orthorhombic Pt<sub>4</sub>ZnIn<sub>2</sub>Ga [Fmm2] | PBEsol | calculated band gap: 0.0 eV
Zr2NbTe6 [C2/m] | HISS | calculated band gap: 0.0 eV
delafossite AgAlO<sub>2</sub> [R-3m] | HSE06 | calculated band gap: 2.8 eV; vs experimental value: band gap = 3.2 eV (3-layer polytype, powder, diffuse reflectance)
A-La<sub>2</sub>O<sub>3</sub>(10-11), 8.9 Å film | HISS+SOC | calculated band gap: 2.5 eV; vs experimental value: bulk La2O3 (hexagonal, P-3m1): band gap = 5.8 eV
orthorhombic BaMnN<sub>3</sub> [Cmcm] | HSE06 | calculated band gap: 0.0 eV
monoclinic Sc<sub>2</sub>IrNiPt<sub>2</sub> [C2/m] | PBEsol | calculated band gap: 0.0 eV
trigonal HfSn<sub>2</sub>Se<sub>6</sub> [P-31m], free-standing 2D crystal, 1 layer | HSE06+D3 | calculated band gap: 1.2 eV
triclinic FeCo<sub>2</sub>Ni<sub>2</sub> [P-1] | r2SCAN | calculated band gap: 0.0 eV